Simulation summary

Formula; Symmetry; System; Method; Remark; Result; observed
monoclinic RbGeFBr2; #11; neutral point defect Vac(Br), supercell of 40 atoms; r2SCAN meta-GGA; -; total spin moment per cell 1 μ_B; -
orthorhombic Mo2IrPt5; #38; -; r2SCAN meta-GGA; -; "theoretical density 18.62 g/cm^3; average nearest-neighbor distance 2.706 angstrom; unit cell dimension a 4.586 angstrom; lattice parameter b 5.500 angstrom; lattice constant c 9.615 angstrom; mean Ir–neighbor distance (12 nearest neighbors) 2.781 angstrom"; -
monoclinic Ga3AlAs2Sb2; #6; neutral point defect As(Sb) (next to 4 Ga), supercell of 32 atoms; r2SCAN meta-GGA; -; calculated HOMO-LUMO energy gap ΔE_HL 0.154 eV; -
(0 1 0) orthorhombic Rh2B surface; #62; thickness t = 3.8 Å; SG4; -; electron work function 4.69 eV; -
PdAgSn2; P-3m1; -; DFT (PBEsol); -; bulk modulus B_0 93 GPa; -
MgScPd4Sn2; R-3m; -; DFT (PBEsol); -; lowest q = 0 optical phonon frequency ν_opt (minus sign if imaginary) 57.66 cm⁻¹; -
VPd3; -; (111) thin film, thickness ≈ 11 Å; r2SCAN meta-GGA; -; "N(E) within ~0.2 eV of E_F 0.839 states/eV per atom; spin polarization around the Fermi energy 54.24 %; highest spin moment of any atom 2.110 μ_B"; -
rhombohedral MgLa2CoO6; #148; -; r²SCAN+rVV10; -; highest spin moment of any atom 0.848 μ_B; -
T′-La2CuO4; I4/mmm; -; PBEsol+DMFT; -; "max. long-lived d moment (PM state) 0.166 μ_B; max. instantaneous d moment 0.743 μ_B"; -
monoclinic Na2TlFeO4; #10; point defect Al(Tl), substituted fraction x = 1/4; HSE06 hybrid DFT; -; "calculated widest band gap in the vicinity of the Fermi level 2.916 eV; calculated HOMO-LUMO energy gap ΔE_HL 2.916 eV; total spin moment per cell 0.000 μ_B; highest spin moment of any atom 4.180 μ_B"; -
(11-20) rhombohedral SrIrZnSn surface; #160; thickness t = 4.4 Å; HSE06 hybrid DFT; doubtful; N(E) within ~0.2 eV of E_F 0.295 states/eV per atom; -
(1 0 0) tetragonal Rb2SiH5F surface; #107; thickness t = 11.4 Å; HLE17; -; valence band maximum below the vacuum level 6.01 eV; -
trigonal TaNbCo8Al2; #156; neutral point defect Vac(Al) (next to 3 Al, 12 Co and 1 Nb), supercell of 36 atoms; r2SCAN meta-GGA; -; "average displacement of first-nearest-neighbor atoms away from the defect site -0.026 angstrom; maximum host-atom displacement 0.221 angstrom"; -
orthorhombic Ta10Ge5Si; #22; vanadium at the Ta position (4-fold site), substituted fraction x = 1/20; r2SCAN meta-GGA; -; N(E) within ~0.4 eV of E_F 0.377 states/eV per atom; -
tetragonal Pd3Ni3GeSi5; #99; -; r²SCAN+rVV10; -; N(E) within ~0.4 eV of E_F 0.284 states/eV per atom; -
rhombohedral Mg3Pb4S3Se4; #160; neutral point defect Pb(Mg) (site 3 of 3), supercell of 42 atoms; TPSSh; -; "calculated widest band gap in the vicinity of the Fermi level 0.844 eV; calculated HOMO-LUMO energy gap ΔE_HL 0.844 eV"; -
(1 1 0) tetragonal Pt5Pd3 surface; #123; thickness t = 5.9 Å; DFT (PBEsol); -; electron work function 5.53 eV; -
hexagonal Au2Cu; #189; neutral point defect N(i), 27-atom supercell, Au-rich conditions; DFT-LDA; doubtful: it includes the strain energy of another functional's geometry; E_f 1.66 eV; -
avogadrite (KBF4); Pnma; -; PET-MAD-S 1.6 (machine-learned potential); -; enthalpy of formation -3.28 eV/atom; formation enthalpy -1882 kJ/mol (298.15 K, National Bureau of Standards critical evaluation of thermochemical measurements)
rhombohedral Mg2HfSnO6; #146; -; rev-vdW-DF2; -; "calculated widest band gap in the vicinity of the Fermi level 4.041 eV; calculated HOMO-LUMO energy gap ΔE_HL 4.041 eV"; -
trigonal Hg3Zn5S7Se; #156; neutral point defect Vac(Zn) (site 5 of 5), supercell of 48 atoms; optPBE-vdW; doubtful: the moment doesn't fit the electron count, so bands are partly filled on this k-mesh; "total spin moment per cell 0.678 μ_B; highest spin moment of any atom 0.070 μ_B"; -
hexagonal Ti2RuAl3; #194; -; DFT (PBEsol); -; "elastic modulus C33 285.3 GPa; elastic modulus C44 105.6 GPa; Poisson's ratio (Voigt–Reuss–Hill average) 0.240; longitudinal wave velocity of the polycrystalline aggregate 7.349 km/s; transverse acoustic velocity v_T in polycrystalline form 4.298 km/s; Debye temperature from elastic constants 572.4 K"; -
orthorhombic Ca2BN2F; #62; -; DFT (PBEsol); -; enthalpy of formation -1.92 eV/atom; -
monoclinic La6SbTe3S2; #12; -; DFT (PBEsol); -; N(E) within ~0.4 eV of E_F 0.539 states/eV per atom; -
rhombohedral CaSiF6 (calcium hexafluorosilicate); #148; neutral point defect Vac(Si), supercell of 32 atoms; r2SCAN meta-GGA; -; "average displacement of first-nearest-neighbor atoms away from the defect site 0.043 angstrom; maximum host-atom displacement 0.568 angstrom"; -
CaZrTeO6; P312; N substituting for O, 1 in 18; r2SCAN meta-GGA; -; "total spin moment per cell 1 μ_B; highest spin moment of any atom 0.720 μ_B"; -
(1 1 0) tetragonal MnCo4 surface; #87; thickness t = 11.6 Å; r2SCAN meta-GGA; -; electron work function 4.52 eV; -
monoclinic La3Ru2Sn7; #10; point defect Al(Sn) (site 2 of 4), substituted fraction x = 1/14; r2SCAN meta-GGA; -; "unit cell dimension a 4.697 angstrom; lattice parameter b 4.722 angstrom; lattice constant c 14.10 angstrom; average distance from the impurity site to its closest neighbour 2.399 angstrom; ΔV/V (per-atom volumes) -0.943 %"; -
HgZn4Te5; Imm2; (100) surface, 6.5 Å film; r2SCAN meta-GGA; -; conduction band minimum below the vacuum level 3.52 eV; -
rock-salt zirconium nitride; -; -; r2SCAN meta-GGA; -; enthalpy of formation -1.94 eV/atom; formation enthalpy -365.5 kJ/mol, or -1.894 eV/atom (298 K)
cubic HfCoNiIn; #216; -; r2SCAN meta-GGA; -; "N(E) within ~0.4 eV of E_F 0.292 states/eV per atom; spin polarization around the Fermi energy 27.97 %; highest spin moment of any atom 1.569 μ_B"; -
orthorhombic TiPdSi; #62; point defect Pt(Pd), substituted fraction x = 1/8; DFT (PBEsol); -; substitution energy E_sub -0.48 eV; -